HSE06@PBE gives cotunnite-type BaH2 a calculated band-gap energy of 3.7 eV.
PBE+D3(BJ) gives Ga2TeS (P-6m2, hexagonal) ((0001) plane strained biaxially by -1.5%) a calculated band-gap energy of 0.0 eV.
PBE+D3(BJ) predicts that Zr2S3Se (P3m1) has a calculated band-gap energy of 0.5 eV.
HSE06 gives a 2D sheet of CuBr (lattice parameters set to CuI values) a calculated band-gap energy of 3.2 eV.
r2SCAN predicts that double perovskite Sr2MgWO6 (I4/m, tetragonal) has a calculated band-gap energy of 3.3 eV. Measurements on it find a band gap of 3.6 eV (powder, diffuse reflectance).
HSEsol predicts that LaY4As5 (R-3m, rhombohedral) has a calculated band-gap energy of 0.0 eV.
TPSS predicts that KSb2 (C2/m, monoclinic) (lattice parameters set to RbSb2 values) has a calculated band-gap energy of 0.3 eV.
r2SCAN predicts that WTeMo2O12 (P4, tetragonal) (-2.25% biaxial (100) strain at constant perpendicular cell length) has a calculated band-gap energy of 1.1 eV.